Computed values

1. ThCr2Si2-type BaNi2As2: r2SCAN meta-GGA unscreened plasma energy of free electrons 4.54 eV, least unscreened plasma energy over polarisations 2.68 eV, lowest plasmon 12.85 eV, sunlight absorbed by an opaque piece 49 %, daylight through a 10 nm film 48 %, width of hyperbolic range 0.00 eV [experiment: plasma energy 4.67 eV (single crystal, in the basal plane, 300 K, reflectance)]
2. Sc2PuBr6 in C2/m: r2SCAN+rVV10 sizes of spin moments (with spin-orbit coupling, Sc) 0.51 μB, sizes of spin moments (with spin-orbit coupling, Pu) 5.09 μB
3. Sc2CAs in P63/mmc: r2SCAN meta-GGA colour CIELAB (L*) 75, colour CIELAB (a*) -4, colour CIELAB (b*) -2, colour CIELAB (C*) 4
4. Rb2AgBiCl6 in I4/m: r2SCAN shifted to the HSE06 gap + spin-orbit coupling refractive index at 589 nm (across c) 2.12, refractive index at 589 nm (along c) 2.15